Calculated properties

According to PBEsol, Pt [Fm-3m] has a unit cell dimension a of 3.916 Å, a mass density of 21.57 g/cm^3 and a mean distance to the closest neighbouring atom of 2.769 Å. Experimentally, it has a = 3.92 Å (fcc) and a density of 21.4 g/cm³ (at STP).

According to PBE, DyCoHg3 [Pm-3m] has a unit cell dimension a of 6.836 Å.

At the PBE level, Ta2MoC3 [No. 139] shows a unit cell dimension a of 3.140 Å, a unit cell dimension c of 13.38 Å, a mass density of 12.43 g/cm^3, a mean distance to the closest neighbouring atom of 2.194 Å, a shortest Mo–neighbor distance in the first coordination shell of 2.220 Å and a maximum first-shell bond length around molybdenum of 2.250 Å.

According to PBE, Li2MnFeO4 [No. 3] (-0.5% biaxial strain parallel to (001)) has a unit cell dimension a of 2.870 Å, a b-axis lattice constant of 5.885 Å, a mass density of 4.296 g/cm^3, a mean distance to the closest neighbouring atom of 1.992 Å, a shortest O–neighbor distance in the first coordination shell of 1.915 Å and a strain perpendicular to the (001) plane of 0.602 %.